DFT results

According to r2SCANh, Li4RhTa7O22 in C2 has a maximum local moment m<sub>max</sub> of 0.91 μB, a spontaneous magnetization of 0.00 T and a magnetic energy difference ΔE = E<sub>other</sub> − E<sub>FM</sub> (lowest-energy other order) of -1 meV per magnetic atom.
According to r²SCAN, thallium strontium hafnium oxide (TlSr<sub>16</sub>Hf<sub>7</sub>O<sub>32</sub>) in P2/m, #10 (remark: the magnetic order is undecided) has a maximum local moment m<sub>max</sub> of 0.23 μB, a spontaneous magnetization of 0.01 T, a magnitude of the spin polarization at the Fermi level of 99 % and a magnetic energy difference ΔE = E<sub>other</sub> − E<sub>FM</sub> (lowest-energy other order) of 0.0 meV per magnetic atom.
At the r²SCAN level, potassium osmium fluoride (K<sub>2</sub>OsF<sub>6</sub>) in P-3m1, #164 (remark: the magnetic order is undecided) shows a maximum local moment m<sub>max</sub> of 1.04 μB, a spontaneous magnetization of 0.00 T and a magnetic energy difference ΔE = E<sub>other</sub> − E<sub>FM</sub> (lowest-energy other order) of -1 meV per magnetic atom.
At the r²SCAN level, gold titanium nitride (Au<sub>2</sub>Ti<sub>6</sub>N<sub>5</sub>) in P4/mmm, #123 (remark: the magnetic order is undecided) shows a maximum local moment m<sub>max</sub> of 0.89 μB, a spontaneous magnetization of 0.00 T, a magnitude of the spin polarization at the Fermi level of 0.00 % and a magnetic energy difference ΔE = E<sub>other</sub> − E<sub>FM</sub> (lowest-energy other order) of -2 meV per magnetic atom.
According to HSE06, As1 Cr1 O4 in Imma, #74 (remark: the magnetic order is undecided) has a maximum local moment m<sub>max</sub> of 2.46 μB, a spontaneous magnetization of 0.15 T and a magnetic energy difference ΔE = E<sub>other</sub> − E<sub>FM</sub> (lowest-energy other order) of -3 meV per magnetic atom.
At the r²SCAN level, vanadium manganese boride (VMnB<sub>8</sub>) in P2<sub>1</sub>2<sub>1</sub>2, #18 (remark: the magnetic order is undecided) shows a maximum local moment m<sub>max</sub> of 0.23 μB, a spontaneous magnetization of 0.01 T, a magnitude of the spin polarization at the Fermi level of 15 % and a magnetic energy difference ΔE = E<sub>other</sub> − E<sub>FM</sub> (lowest-energy other order) of 1 meV per magnetic atom.
According to HSE06, manganese titanium oxide (MnTi<sub>3</sub>O<sub>8</sub>) in P-4m2, #115 (remark: the magnetic order is undecided) has a maximum local moment m<sub>max</sub> of 2.61 μB, a spontaneous magnetization of 0.26 T and a magnetic energy difference ΔE = E<sub>other</sub> − E<sub>FM</sub> (lowest-energy other order) of 0.0 meV per magnetic atom.
According to HSE06+D3, copper chloride (CuCl<sub>2</sub>) in Cmc2<sub>1</sub>, #36 has a maximum local moment m<sub>max</sub> of 0.64 μB, a spontaneous magnetization of 0.00 T and a magnetic energy difference ΔE = E<sub>other</sub> − E<sub>FM</sub> (lowest-energy other order) of -6 meV per magnetic atom. In experiments on CuCl2 (C2/m), the ordered moment is 0.5 μB (for Cu, at 2 K, by neutron diffraction, on a powder).
According to r²SCAN, lanthanum ytterbium nickel nitride (LaYbNiN) in Cmcm, #63 (remark: the magnetic order is undecided) has a maximum local moment m<sub>max</sub> of 0.32 μB, a spontaneous magnetization of 0.00 T, a magnitude of the spin polarization at the Fermi level of 0.00 % and a magnetic energy difference ΔE = E<sub>other</sub> − E<sub>FM</sub> (lowest-energy other order) of -2 meV per magnetic atom.
According to r2SCAN+U, Fe2 O7 P2 in P-1, #2 has a maximum local moment m<sub>max</sub> of 3.42 μB, a spontaneous magnetization of 0.00 T and a magnetic energy difference ΔE = E<sub>other</sub> − E<sub>FM</sub> (lowest-energy other order) of -3 meV per magnetic atom.
According to r2SCAN+D4, radium mercury antimonide (Ra<sub>5</sub>Hg<sub>4</sub>Sb<sub>2</sub>) in P-3m1, #164 (remark: the magnetic order is undecided) has a maximum local moment m<sub>max</sub> of 0.03 μB, a spontaneous magnetization of 0.02 T and a magnitude of the spin polarization at the Fermi level of 18 %.
At the r²SCAN level, ScHfCuAl3 in R3m (remark: the magnetic order is undecided) shows a maximum local moment m<sub>max</sub> of 0.29 μB, a spontaneous magnetization of 0.11 T, a magnitude of the spin polarization at the Fermi level of 17 % and a magnetic energy difference ΔE = E<sub>other</sub> − E<sub>FM</sub> (lowest-energy other order) of 2 meV per magnetic atom.
At the r²SCAN level, sodium mercury ruthenium oxide (Na<sub>3</sub>HgRu<sub>4</sub>O<sub>12</sub>) in R3, #146 (remark: the magnetic order is undecided) shows a maximum local moment m<sub>max</sub> of 1.40 μB, a spontaneous magnetization of 0.01 T, a magnitude of the spin polarization at the Fermi level of 18 % and a magnetic energy difference ΔE = E<sub>other</sub> − E<sub>FM</sub> (lowest-energy other order) of -104 meV per magnetic atom.
At the r2SCAN+rVV10 level, Be2 Cu1 Gd1 Hg16 Se20 in P-4, #81 (remark: the magnetic order is undecided) shows a maximum local moment m<sub>max</sub> of 7.00 μB, a spontaneous magnetization of 0.07 T and a magnetic energy difference ΔE = E<sub>other</sub> − E<sub>FM</sub> (lowest-energy other order) of -3 meV per magnetic atom.
At the r2SCAN+rVV10 level, intermetallic Cs<sub>2</sub>Ba in P6<sub>3</sub>/mmc, #194 shows a maximum local moment m<sub>max</sub> of 0.11 μB, a spontaneous magnetization of 0.01 T and a magnitude of the spin polarization at the Fermi level of 1 %.
At the r²SCAN level, As2 Cs1 Pa1 Sc2 Te2 in R-3m, #166 (remark: the magnetic order is undecided) shows a maximum local moment m<sub>max</sub> of 1.01 μB, a spontaneous magnetization of 0.07 T, a magnitude of the spin polarization at the Fermi level of 40 % and a magnetic energy difference ΔE = E<sub>other</sub> − E<sub>FM</sub> (lowest-energy other order) of 1 meV per magnetic atom.